Computed values

orthorhombic Ge3Se in Cmcm / DFT-r2SCAN / density 5.980 g/cm^3 / avg. NN distance r_NN 2.659 Å / unit-cell edge length a 3.417 Å / lattice constant b 9.960 Å / c 9.689 Å / average first-shell bond length around the Ge site 3.080 Å
BaMoO4 in I41/amd / r2SCAN+rVV10 / mean atomic volume 19 Å³ per atom; vs lab value: BaMoO4 (I41/a): volume 16.67 Å³/atom (298 K, diffraction)
monoclinic InB3P4 in Cm / DFT-r2SCAN / near-Fermi-level density of states (DOS, window half-width ≈ 0.2 eV) 0.193 states/eV per atom
cubic ordered Hf0.5Ti0.5Br3 in Fm-3m / DFT-PBEsol (remark: not the ground state) / mean atomic volume 35 Å³ per atom
tetragonal Rh2CoIn in I4/mmm / DFT-r2SCAN (remark: doubtful: the cell isn't fully relaxed) / mean atomic volume 15 Å³ per atom
monoclinic Fe2Rh3Pt2 in C2/m / PET-OMat-S (machine-learned potential) (remark: not the ground state) / mean atomic volume 14 Å³ per atom
tetragonal HfTaO4 in P4/nmm, P = 15 GPa / DFT-r2SCAN / ΔV/V -4.566 %
monoclinic C2H8IN in C2/m, P = 1.5 GPa / rVV10 (remark: doubtful) / directionally averaged hole effective mass (harmonic mean) 3.292 m_e